Computed values

- Hf<sub>2</sub>Se<sub>3</sub>S, freestanding sheet, -0.8% uniaxial strain along a shortest lattice vector: revTPSS electron affinity 5.1 eV
- rhombohedral tantalum niobium carbide (TaNb<sub>2</sub>C<sub>3</sub>) (R32), +3% uniaxial strain along [0001]: DFT (PBEsol) volume 12 Å³/atom
- CdZn9 (Amm2), -0.75% biaxial strain in the (001) plane: DFT (r2SCAN) longest Zn bond length in the first coordination shell 3.215 Å, perpendicular strain ε<sub>⊥</sub> along the (001) normal 1.241 %
- hexagonal calcium zinc oxide (Ca<sub>5</sub>ZnO<sub>6</sub>) (P-6m2): PBE+D3 conduction-band effective mass 0.48 m₀
- trigonal Al<sub>3</sub>As<sub>2</sub>Sb (P3m1): DFT (r2SCAN) lattice parameter a 4.131 Å, cell parameter along the c axis 10.14 Å, D<sub>calc</sub> 3.905 g/cm³, nearest-neighbor distance averaged over all atoms 2.492 Å, shortest Al nearest-neighbour distance 2.461 Å, longest Al bond length in the first coordination shell 2.659 Å
- orthorhombic cobalt silver indium antimonide (CoAgInSb) (Pmn2<sub>1</sub>), on the lattice of CoAgAlSb: DFT (PBE) nearest-neighbor distance averaged over all atoms 2.617 Å, average distance from the In site to its 6 nearest neighbors 2.693 Å
- tetragonal lithium silver oxide (Li<sub>3</sub>AgO<sub>3</sub>) (P4<sub>2</sub>/mnm): DFT (PBE) volume 11 Å³/atom
- molybdenum tungsten sulfide (MoWS<sub>4</sub>), freestanding sheet, +3% uniaxial strain in its plane, at right angles to a shortest lattice vector: LAK electron affinity 4.4 eV
- cubic vanadium aluminum antimonide (V<sub>6</sub>AlSb) (Pm-3), +1.5% biaxial strain in the (111) plane: DFT (PBE) calculated bandgap 0.0 eV
- trigonal Hg<sub>2</sub>SSe (P3m1), -1.2% biaxial strain in the (0001) plane: DFT (r2SCAN) E(ε) − E(0) 2.196 meV per atom, mean in-plane stress σ<sub>∥</sub> (positive = tensile) -1.005 GPa
- orthorhombic Cd<sub>3</sub>F<sub>2</sub>Br<sub>2</sub>Cl<sub>2</sub> (Fmmm), +1% uniaxial strain along [010]: revPBE+D3 calculated bandgap 2.1 eV
- In<sub>5</sub>GaTe<sub>2</sub>Se<sub>4</sub>, freestanding sheet, +1.5% biaxial strain in its plane: revPBE calculated bandgap 1.3 eV
- rhombohedral InGaPAs (R3m), -1.5% biaxial strain in the (0001) plane: PET-MAD-S 1.6 (machine-learned potential) E(ε) − E(0) 4.614 meV per atom, mean in-plane stress σ<sub>∥</sub> (positive = tensile) -2.074 GPa
- orthorhombic platinum silicide (Pnma), +3% uniaxial strain along [001]: DFT (PBEsol) lattice parameter a 5.549 Å, unit-cell parameter b 3.562 Å, cell parameter along the c axis 6.106 Å, D<sub>calc</sub> 12.28 g/cm³, nearest-neighbor distance averaged over all atoms 2.429 Å, shortest Pt nearest-neighbour distance 2.429 Å [expt.: PtSi (Pnma): a = 5.577 Å (diffraction, on the paper's own axes); unstrained PtSi (MnP type, Pnma): density 12.4 g/cm³]
- trigonal Ni-In compound Ni<sub>2</sub>In<sub>3</sub> (P-3m1): DFT (PBE) density of states within about 0.2 eV of the Fermi energy 0.335 states/eV per atom
- monoclinic Pd-Ni compound PdNi<sub>2</sub> (C2/c): DFT (PBEsol) lattice parameter a 4.453 Å, unit-cell parameter b 7.671 Å, cell parameter along the c axis 4.458 Å, D<sub>calc</sub> 10.39 g/cm³, nearest-neighbor distance averaged over all atoms 2.509 Å, cell angle beta (conventional cell) 110.0 deg